First-principles data

scheelite-type silver perrhenate / HSE06@PBE / calculated smallest direct gap 3.917 eV
Hg2 S3 Se1 Zn2 (No. 156) / DFT-r2SCAN (remark: doubtful: the gap is so narrow that the bands may be crossed or inverted) / calculated smallest direct gap 0.040 eV
Cd2 Mo1 O8 W1 (No. 3), -1.2% uniaxial strain along [001] / DFT-HSE06 / calculated smallest direct gap 3.989 eV
CuNbO3 (R-3c), -1% biaxial strain in the (0001) plane / LDA+SOC / calculated smallest direct gap 0.363 eV; vs measured: unstrained CuNbO3 (C2/m): smallest direct gap 2.09 eV (powder, diffuse reflectance)
2H-WSSe, +2% biaxial strain in the (0001) plane, other dimensions held / GFN1-xTB (tight binding) (remark: doubtful: it relaxed to a cell whose proportions differ from the given one's by over 8%) / calculated smallest direct gap 1.789 eV; vs measured: WSSe (alloy, P63/mmc): optical gap 1.77 eV (1 layer, micro-photoluminescence peak)
ordered GeS0.25Se1.75 (No. 5), +1.5% biaxial strain in the (010) plane, other dimensions held / HSE06@PBE / calculated smallest direct gap 2.737 eV
Ba1 Pb1 S2 (No. 166) / DFT-HSE06 / calculated smallest direct gap 2.450 eV
CsCl-type sodium bromide / DFT-PBE / calculated smallest direct gap 3.443 eV; vs measured: NaBr (NaCl structure, Fm-3m): band gap 7.5 eV